Compound & Symmetry & Method & Remark & Result & measured \\
\hline
BaZn$_{2}$As$_{2}$ & Pnma & LDA & - & volume 21.7 Å³/atom & volume 23.19 Å³/atom (diffraction) \\
MoReS$_{4}$ & P$\bar{6}$m2 & PET-OMat-S (machine-learned potential) & doubtful: it includes the strain energy of another functional's geometry & formation energy -0.58 eV/atom & - \\